First-principles data

orthorhombic ordered ZnSe0.6Te0.4 (space group Imm2), +2% uniaxial strain along [001], other dimensions held | PBEsol | harmonic mean of the directional hole effective masses 0.369 mₑ | strain energy per atom 1.927 meV atom⁻¹ | uniaxial stress (tension positive) 1.571 GPa
orthorhombic tungsten molybdenum nitride W5MoN6 (space group Imm2), +4.5% biaxial strain in the (001) plane | r2SCAN | theoretical Eg 0.00 eV
IrAl2 (space group Fm-3m) | PBEsol | heat of formation -0.66 eV/atom
KBaF3 (space group Pm-3m) | PBEsol | second-order elastic constant C11 120.5 GPa | second-order elastic constant C12 4.43 GPa | second-order elastic constant C44 -0.80 GPa
orthorhombic ordered Hf0.25Ti0.75Si (space group Pmmm), +3% biaxial strain in the (001) plane | vdW-DF2 | density of states within about 0.2 eV of the Fermi energy 0.581 states/eV per atom
NbTi2VO8 (space group Cm) | PBEsol | mean atomic volume 12.2 Å³/atom
Li2HfWO6 (space group R3), +3.6% uniaxial strain along [0001] | GLLB-SC | harmonic mean of the directional hole effective masses 2.275 mₑ
trigonal yttrium scandium nitride YSc2N3 (space group P-3m1) | PBE (remark: without LO-TO splitting) | highest-frequency Γ mode without LO–TO splitting 605 cm-1
CuAlNBr (space group I212121), -0.8% biaxial strain in the (001) plane | PBE | theoretical Eg^dir 1.040 eV
wurtzite CdS (space group P63mc), -1.6% biaxial strain in the (0001) plane | LDA | mean atomic volume 24.0 Å³/atom; vs observed: unstrained CdS (P63mc): volume = 25.12 Å³/atom (diffraction)
HCl (space group I4mm) | HSE06@PBE | theoretical Eg^dir 6.744 eV
tetragonal cobalt lanthanum tantalum nitride Co2LaTaN4 (space group I-4m2), at 6 GPa | PBEsol | density of states within about 0.2 eV of the Fermi energy 0.985 states/eV per atom | spin polarization P close to the Fermi level -56.05 % | largest atomic spin magnetic moment 1.947 μB
tetragonal niobium titanium nitride Nb4TiN5 (space group I4/mmm) | r2SCAN | mean atomic volume 10.5 Å³/atom
β-FeB (space group Pnma) | PBE | density of states within about 0.2 eV of the Fermi energy 0.798 states/eV per atom | spin polarization P close to the Fermi level -72.16 % | largest atomic spin magnetic moment 1.233 μB; vs observed: ordered moment = 1.1 μB (for Fe, 4 K, magnetisation)
orthorhombic indium gallium phosphide In2GaP3 (space group Imm2), -2.4% uniaxial strain along [001], other dimensions held | PBEsol | theoretical Eg 0.97 eV
paraelectric LiNbO3 (space group R-3c), +2% uniaxial strain along [1-100] | PET-MAD-S 1.6 (machine-learned potential) | mean atomic volume 10.7 Å³/atom; vs observed: unstrained LiNbO3 (R-3c): volume = 10.29 Å³/atom (diffraction)